Y2Pb (P4/nmm) by LDA => volume 27.8 Å³/atom
HfPd$_{3}$Si$_{5}$ (Imm2, orthorhombic) by PBEsol => volume 16.7 Å³/atom
Sr$_{3}$Mg$_{2}$Li$_{2}$As$_{4}$ (P-3m1, trigonal) by PET-OMat-S+D3(BJ) (machine-learned potential) => volume 23.5 Å³/atom
Ag4BaAs2 (R-3m) by PBEsol => volume 21.3 Å³/atom
Co$_{4}$Mn$_{3}$Fe (Im-3m, cubic) by r2SCAN => volume 11.5 Å³/atom
ZrGe$_{2}$ (P6$_{2}$22, hexagonal) by PBEsol => volume 17.7 Å³/atom [experiment: ZrGe2 (Cmcm): volume = 17.78 Å³/atom (diffraction)]
Fe$_{6}$InSb (P4/mmm, tetragonal), +1.2% biaxial strain parallel to (001) by HSE06 (remark: doubtful) => volume 14.8 Å³/atom
RuFeCoGa (F-43m, cubic) by r2SCAN-L => volume 12.6 Å³/atom
K$_{3}$TeO$_{3}$F$_{3}$ (R3, rhombohedral) by HSE06 => volume 17.6 Å³/atom
Sr$_{3}$Sb$_{2}$O$_{8}$ (R-3m, rhombohedral), +2% biaxial strain parallel to (0001) by PET-OMAD-S (machine-learned potential) => volume 16.0 Å³/atom
LaScAl$_{2}$O$_{6}$ (P-3m1, trigonal), +1% uniaxial strain parallel to [11-20] by PET-OMat-S (machine-learned potential) => volume 12.2 Å³/atom
MoMnFeGa (F-43m, cubic) by TM => volume 12.3 Å³/atom
Sc$_{3}$CoIn (P6$_{3}$/mmc, hexagonal), -0.8% uniaxial strain parallel to [1-100] by PBEsol => volume 20.2 Å³/atom
SbInPAs (R3m, rhombohedral) by rev-vdW-DF2 (remark: doubtful: the cells may differ in a second way, such as a distortion that only some of them made, so their differences needn't come from the stated change) => volume 30.4 Å³/atom
ErTi$_{2}$Ga$_{4}$ (I4/mmm, tetragonal) by PBEsol => volume 17.1 Å³/atom [experiment: volume = 17.57 Å³/atom (diffraction)]
HfZrSi$_{2}$ (P4/mmm, tetragonal) by r2SCAN => volume 19.4 Å³/atom